First-principles data

According to DD-r2SCANH with spin-orbit coupling, monoclinic GeSc<sub>2</sub>Te<sub>4</sub> in #12 has an energy by which the lowest direct gap exceeds the band gap with the DD-r2SCANH functional of 0.06 eV. At the DFT-r2SCAN level, cubic Mn<sub>12</sub>Os<sub>17</sub> in #217 shows a maximum on-site magnetic moment of 2.89 μ_B, a magnetization of 0.00 T, an absolute DOS spin polarization at E<sub>F</sub> of 0.00 % and an energy by which FM order is favored over the best competing order of -305 meV per magnetic atom. In the lab, CdCu2S4Si (Pmn21) shows a volume of 19.24 Å³/atom (diffraction). At the DFT-r2SCAN level, wurtz-stannite CdCu<sub>2</sub>S<sub>4</sub>Si shows a volume per atom of 19.1 Å^3/atom. According to DFT-r2SCAN, orthorhombic Er<sub>4</sub>GaNi<sub>3</sub> in #25 has a line resistivity at 8 nm linewidth and 300 K (square cross-section, r2SCAN with any spin-orbit coupling correction) of 43.4 μΩ cm, an electron Drude lifetime τ<sub>D</sub> at T = 300 K from r2SCAN, with spin–orbit correction if any of 10.2 fs, a r2SCAN Ziman electron-phonon resistivity at 77 K, SOC-corrected where applicable of 9.62 μΩ cm, a plasma frequency (r2SCAN, with any SOC correction) of 3.18 eV, a temperature coefficient of the phonon-limited resistivity at 300 K of 0.346 % per K and a maximum-to-minimum directional resistivity ratio from r2SCAN with any spin-orbit coupling correction of 3.31.